Computed values

Compound; Space group; Functional; Cell volume per atom [A^3/atom]; lab value
Ga4Li3NaS8; P-4; PET-MAD-S 1.6 (machine-learned potential); 21; -
WMoO6; P4mm; DFT (PBE); 14; -
Sn2CaBaO6; Fm-3m; vdW-DF2; 15; -
layered NbLiO2; -; PET-OMat-S (machine-learned potential); 10; volume 9.66 Å³/atom (diffraction)
tetragonal BiOBr; P4/nmm; SevenNet-l3i5+D3(BJ) (machine-learned potential); 21; volume 20.64 Å³/atom (diffraction)
Ti3Zr2HfH6; Pm; SevenNet-l3i5 (machine-learned potential); 12; -
Y4P2SeS2; P-42m; DFT (PBE); 30; -
W2Nb3Ta3; Pmmm; optB88-vdW; 18; -
rhombohedral Bi; -; PBE+D4; 35; volume 35.07 Å³/atom (78 K, diffraction)
SnGeO4; P2_1/c; DFT (PBE); 11; -
GaAl2AsP2; Imm2; GFN1-xTB (tight binding); 22; -
Pt2Ni3; C2/m; DFT (PBE); 13; -
SbPO4; P2_1/m; PBE+D4; 14; -
Zr4Sr3BaO12; Pm; SevenNet-l3i5 (machine-learned potential); 15; -
HgMgCd2S2Se2; Pm; DFT (PBEsol); 26; -
Zr3GeO8; P2/m; DFT (PBEsol); 12; Zr3GeO8 (I-42m): volume 10.91 Å³/atom (diffraction)